Experimentally, SrCd2Sb2 (P-3m1) has a volume of 30.04 Å³/atom (diffraction). SrCd2Sb2 (space group P-3m1) was studied in AM05, where its average volume per atom equals 29.9 Å^3/atom.
Experiment gives SmAlO3 (Pnma) a volume of 10.46 Å³/atom (diffraction). Within vdW-DF-cx, SmAlO3 perovskite is found to have an average volume per atom of 10.5 Å^3/atom.
As measured, NaSi3BO8 (P-1) has a volume of 11.33 Å³/atom (diffraction). Within vdW-DF2, reedmergnerite (NaSi3BO8) is found to have an average volume per atom of 11.8 Å^3/atom.
Measurements on Nb3Au (Pm-3n) find a volume of 17.66 Å³/atom (diffraction). A15 Nb3Au was studied in BLYP, where its average volume per atom equals 18.8 Å^3/atom.
When FeTe2 (Pnnm) is measured, the volume is 21.44 Å³/atom (diffraction). Within OFR2, orthorhombic FeTe2 is found to have an average volume per atom of 20.7 Å^3/atom.
As measured, MnCO3 (R-3c) has a volume of 10.32 Å³/atom (diffraction). calcite-type MnCO3 was studied in RPBE, where its average volume per atom equals 11.1 Å^3/atom.
Experiment gives Zr3N4 (I-43d) a volume of 10.94 Å³/atom (diffraction). Within r2SCAN+rVV10, cubic Zr3N4 is found to have an average volume per atom of 11.0 Å^3/atom.
Within DFT (r2SCAN), defect chalcopyrite ZnGa2Se4 (space group I-4) is found to have an average volume per atom of 24.2 Å^3/atom.
In experiments on K3Ta2AsS11 (Cc), the volume is 24.22 Å³/atom (100 K, diffraction). K3Ta2AsS11 (space group Cc) was studied in BEEF-vdW, where its average volume per atom equals 26.9 Å^3/atom.
Experimentally, BaGa4Se7 (Pc) has a volume of 26.01 Å³/atom (93 K, diffraction). Within PBE0, BaGa4Se7 (space group Pc) is found to have an average volume per atom of 27.2 Å^3/atom.
In the lab, CdSe (P63mc) shows a volume of 28.05 Å³/atom (diffraction). wurtzite CdSe (space group P63mc) was studied in PBE0, where its average volume per atom equals 29.0 Å^3/atom.
NaH3Se2O6 (space group P21/c) was studied in DFT-LDA, where its average volume per atom equals 10.6 Å^3/atom.
Within r2SCAN0, TmNi2B2C (space group I4/mmm) is found to have an average volume per atom of 10.3 Å^3/atom.
In experiments on LiBr (Fm-3m), the volume is 20.81 Å³/atom (diffraction). rock-salt LiBr (space group Fm-3m) was studied in RPBE, where its average volume per atom equals 22.2 Å^3/atom.
Within vdW-DF2, Ag2WO4 (space group Pnn2) is found to have an average volume per atom of 15.3 Å^3/atom.
CsInCl3 (space group I4/m) was studied in AM05 (remark: it relaxed far from the starting structure), where its average volume per atom equals 33.6 Å^3/atom.